{"compound": "Zn3Al2S6", "space_group": "R3", "method": "r²SCAN+rVV10", "ΔHf [eV/atom]": -1.1}
{"compound": "Ta2As4O15", "space_group": "P21", "method": "r²SCAN", "ΔHf [eV/atom]": -1.8}
{"compound": "SnGeTe2(010)", "space_group": "Pm", "method": "r²SCAN", "surface energy [J/m^2]": 0.2}
{"compound": "Ba7CuRu16O48", "space_group": "Cm", "method": "r²SCAN+U", "volume per atom [A^3/atom]": 15}
{"compound": "Bi2O2(SO3)", "space_group": "P1", "system": "(20-1) facet", "method": "r²SCAN", "surface energy [J/m^2]": 0.4}
{"compound": "Ir3Si5", "space_group": "P2_1/c", "system": "neutral iridium vacancy (V_Ir), iridium chemical potential at its upper limit", "method": "r²SCAN", "defect formation enthalpy ΔHf [eV]": 4.2}
{"compound": "Sr2YNbO6", "space_group": "P21/c", "method": "HSE06", "volume per atom [A^3/atom]": 14, "experiment": "volume 14.05 Å³/atom (293 K, diffraction)"}
{"compound": "perovskite gadolinium orthogallate", "system": "interstitial fluorine atom (F_i)", "method": "r²SCAN", "lattice volume expansion due to a single fluorine interstitial [Å3]": 12.4, "change in total magnetic moment of the cell on adding one F atom [Bohr magnetons]": 1}
{"compound": "YMgCo2Ni2(100)", "space_group": "Imm2", "system": "slab: large", "method": "r²SCAN", "*COOH adsorption energy ΔE from r2SCAN [eV]": -2.46, "*HCOO adsorption energy ΔE from r2SCAN [eV]": -3.33, "COOH adsorption energy minus HCOO adsorption energy with the r2SCAN meta-GGA functional [eV]": 0.868}
{"compound": "In4Te3 (tetraindium tritelluride)", "space_group": "Pnnm", "method": "r²SCAN", "net magnetization [μB per atom]": 0.0}
{"compound": "K5CuO2S", "space_group": "P4/mmm", "method": "HSE06", "calculated band-gap energy [eV]": 2.8}
{"compound": "Mn5Si3-type Y5Si3", "system": "dilute Pb impurity", "method": "r²SCAN", "E_sol(Pb_Si) [eV]": -1.73, "solution energy of Pb on the Si site at saturation [eV]": 0.25, "misfit volume of substitutional lead on the silicon sublattice [Å3]": 12.1, "Eb(Pb_Si–vacancy) [eV]": 0.03}
{"compound": "HfRh", "space_group": "Pm-3m", "system": "(110) surface", "method": "r²SCAN", "surface energy [J/m^2]": 1.6}
{"compound": "NaInSi2O6(22-1)", "space_group": "C2/c", "method": "r²SCAN", "surface energy [J/m^2]": 1.1}
{"compound": "Ba3TaAs3O", "space_group": "Pnma", "system": "chromium substituting for tantalum (Cr_Ta)", "method": "the study of a defect (r²SCAN+rVV10, against HSE06's band edges)", "defect formation enthalpy at mid-gap EF under the growth conditions most favourable to the defect [eV]": 0.99, "E_form (lowest-energy defect site, midgap EF, growth conditions favouring the defect) [eV]": 0.99}
{"compound": "Sc3PN(100)", "space_group": "Pnma", "method": "r²SCAN", "WF [eV]": 2.9}